Benchmark for Na6Si2Se7 (C2/c)

Volume. Calculations give 25.15 Å³/atom with r²SCAN+rVV10 and 25.61 Å³/atom with r²SCAN. Measurements give 25.80 Å³/atom (diffraction).